Compound & Symmetry & System & lab value & Functional & Remark & Result \\
\hline
VZn2Ge & P4/mmm, tetragonal & in the unit cell of HfZn2Ge & - & DFT (r2SCAN) & - & DOS within ~0.2 eV of EF 0.562 states/eV per atom; mean carrier speed at the Fermi energy 4.451 10⁵ m/s; spin polarisation of the electronic states near the Fermi level 53.55 %; largest local magnetic moment (spin contribution) 2.085 μ_B \\
In3GaAl2Sb6 & P-4m2, tetragonal & (001)-plane biaxial strain: +1% & - & PW91 & - & calculated energy band gap 0.23 eV \\
ZrSSe & - & sheet & - & MS2 & - & VBM depth below vacuum 6.21 eV \\
hexagonal TiB2 & - & -3% biaxial strain in (11-20), no Poisson relaxation & - & DFT (r2SCAN) & - & min. optical phonon freq. at Γ (imag. as negative) 547.5 1/cm \\
CdRh2O4 & Fd-3m & - & a = 8.781 Å (spinel) & DFT-PBE & - & theoretical density 7.222 g/cm3; average nearest-neighbour interatomic distance 2.090 angstrom; cell parameter a 8.892 angstrom; average Cd-site bond length (4 nearest neighbors) 2.215 angstrom \\
wurtzite InN & P63mc & - & InN (F-43m): highest zone-centre phonon 457 cm⁻¹ (film, Raman scattering) & GFN1-xTB (tight binding) & without LO-TO splitting & ω_max(Γ) 432 1/cm \\
CoAuCu & P3m1, trigonal & at 7.5 GPa & - & DFT-PBE & - & cell parameter a 2.702 angstrom; cell parameter along the c axis 12.71 angstrom; theoretical density 13.20 g/cm3; average nearest-neighbour interatomic distance 2.552 angstrom; min. Cu–1NN distance 2.476 angstrom; longest Cu–X distance (X = first-shell neighbor) 2.716 angstrom \\
AuCuSn2 & R3, rhombohedral & - & - & DFT (r2SCAN) & - & DOS within ~0.4 eV of EF 0.330 states/eV per atom \\
ScNb2Ni2O9 & Cmc21, orthorhombic & - & - & PBE+U & - & magnetic moment per atom 0.21 Bohr magnetons per atom \\
HfTaN2 & P4/mmm, tetragonal & - & - & PW91 & - & DOS within ~0.2 eV of EF 0.378 states/eV per atom; mean carrier speed at the Fermi energy 9.765 10⁵ m/s \\
MgBeZn2S4 & R3m, rhombohedral & -1.2% uniaxial strain parallel to [1-100] & - & DFT-PBEsol & - & calculated energy band gap 2.61 eV \\
In4SbP3 & P-43m & +3% biaxial strain in the (001) plane & - & DFT (r2SCAN) & - & theoretical density 4.881 g/cm3; average nearest-neighbour interatomic distance 2.632 angstrom; min. In–1NN distance 2.610 angstrom; longest In–X distance (X = first-shell neighbor) 2.775 angstrom; strain along the (001) plane normal -3.276 % \\